Calculated properties

At the r2SCAN meta-GGA level, the (0001) surface of potassium lithium ruthenium hydride K2LiRuH6 (P-3m1) (remark: perhaps lowered by a distortion) shows a surface energy of 0.29 J/m2.

According to r2SCAN meta-GGA, YMnAl (Imma) has a largest atomic moment of 3.82 μB, a magnetisation of 0.00 T, a size of the spin polarisation at Fermi level of 0.00 % and a lead of parallel spins over the best other order of -59 meV per magnetic atom.

At the r2SCAN+rVV10 level, Ge3Te2I2 (R-3m) shows a bulk modulus of 29 GPa.

According to DFT (PBEsol), the (100) surface of Ta6AlSb (Pm-3) has a surface energy of 2.35 J/m2.

According to HSE06 hybrid DFT, Cu2CdSiSeS3 (Cm) has a calculated least direct gap of 2.09 eV.

At the r2SCAN meta-GGA level, rock-salt zirconium monosulfide shows a volume of 17.8 Å³/atom. As measured, ZrS (P4/nmm) has a volume of 19.88 Å³/atom (diffraction).

At the r2SCAN+rVV10 level, PdSe4S2I2(010) surface (P-1) shows an ionization energy of 5.70 eV.

According to r2SCAN+DMFT at 600 K with a fixed double counting, paramagnetic, the tantalum vanadium carbide TaVC (P3m1) has a paramagnet's gap by DMFT of 0.0 eV, a mass enhancement by DMFT of 1.10, an instantaneous local moment by DMFT of 1.741 μB and a lasting local moment by DMFT of 0.10 μB.

According to r2SCAN meta-GGA, the (151) surface of Hf2Ni3Al5 (Cmc21) (no spin) has a surface energy of 2.09 J/m2.

At the the RPA on a second structure type (on r2SCAN's orbitals) level, half-Heusler yttrium platinum bismuthide shows a relative energy of the ZrBeSi-type form by the RPA of 268 meV per atom.

At the HSE06 with spin-orbit coupling where it matters, over all directions level, ullmannite-type IrSbSe (P213) (carriers: electrons) shows a mean electron effective mass of 1.44 m_e.

According to r2SCAN+DMFT at 600 K with a fixed double counting, the Zr-Rh-Sn compound ZrRhSn (P-62c) has a magnetic ions' share of the states at the poorer edge of the gap by DMFT, taken as 0 if there is no gap or a wide band sets it of 0.00 %.

According to r2SCAN meta-GGA, TlSe-type thallium indium disulfide (I4/mcm) has a formation energy of -0.68 eV/atom.

At the r2SCAN+U level, BaVSi2O7 (Cmcm) shows a gain of a spin spiral over the lowest collinear order of 0.0 meV per magnetic atom, a share of a twist's cost that competing couplings take away of 100 %, an angle from collinear of the spiral's nearest spins that turn of 0.00 ° and a twist of the spin spiral of 0 ° per nm.

According to r2SCAN meta-GGA, Sr2MnO4 (I4/mmm) has a net magnetic moment of 0.00 μB/atom.

At the rev-vdW-DF2 level, CClF3 (Cmc21) shows a density of 2.10 g/cm³ and an energy above competing phases of 17 meV/atom.

According to r2SCAN+rVV10, spinel magnesium thiochromite has a largest atomic moment of 2.79 μB, a magnetisation of 0.54 T and a lead of parallel spins over the best other order of 9 meV per magnetic atom.

At the PBEsol+DMFT at 600 K, paramagnetic level, the nickel iridium oxide NiIrO4 (Cmmm) shows a mass enhancement by DMFT of 2.23, an electronic heat capacity coefficient γ by DMFT, per formula unit of 33.3 mJ/(mol K²), an instantaneous local moment by DMFT of 1.535 μB, a lasting local moment by DMFT of 1.00 μB and a paramagnet's gap by DMFT of 0.0 eV.

According to r2SCAN meta-GGA, MnP-type nickel monosilicide(001) surface (no spin) has a work function of 4.51 eV. Measurements on NiSi (Pnma) find a work function of 4.84 eV (approximate value).

At the r2SCAN meta-GGA level, the calcium iron oxide Ca3FeO6 (R-3) shows a volume of 13.2 Å³/atom.

According to r2SCAN meta-GGA, the (120) surface of YAP (yttrium orthoaluminate) has a surface energy of 1.82 J/m2.

At the r2SCAN+rVV10 level, the beryllium indium telluride BeIn2Te4 (I-4) shows a formation energy of -0.44 eV/atom.

At the r2SCAN meta-GGA level, the iron rhodium boride FeRh6B3 (Cm) shows a bulk modulus of 245 GPa.

According to AFQMC on cohesion (with the RPA's size correction), the magnesium cadmium zinc selenide MgCdZn2Se4 (I-42m) has a cohesive energy by AFQMC of 2.969 eV per atom and a share of the cohesive energy that comes from correlation of 36 %.

At the r2SCAN+U level, the barium chromium oxide BaCr2O4 (Pmmn) shows a shear modulus of 51 GPa and a Young's modulus of 135 GPa.

According to r2SCAN meta-GGA, the (301) surface of V-Ga compound V8Ga (I4/mmm) has a surface energy of 2.40 J/m2.

At the r2SCAN+rVV10 level, the silver cadmium aluminum sulfide AgCd2AlS4 (I-42m) shows a shear modulus of 18 GPa and a Young's modulus of 49 GPa.

At the r2SCAN meta-GGA level, the Ni-Al compound NiAl5 (I4/mcm) shows a formation energy of -0.25 eV/atom.

At the HSE06 hybrid DFT level, Li2BaGeSe4 (I-42m) shows a calculated least direct gap of 2.27 eV. As measured, it has a band gap of 2.4 eV (powder).

According to AFQMC on cohesion (with the RPA's size correction), yttrium pentaphosphide (YP5) (P2_1/m) has a cohesive energy by AFQMC of 4.31 eV per atom and a share of the cohesive energy that comes from correlation of 50 %.

At the PBE0 level, the cobalt aluminum fluoride CoAlF5 (Immm) shows a formation energy of -3.19 eV/atom.

According to r2SCAN meta-GGA, FeSiB (Cmcm) has a formation energy of 0.06 eV/atom.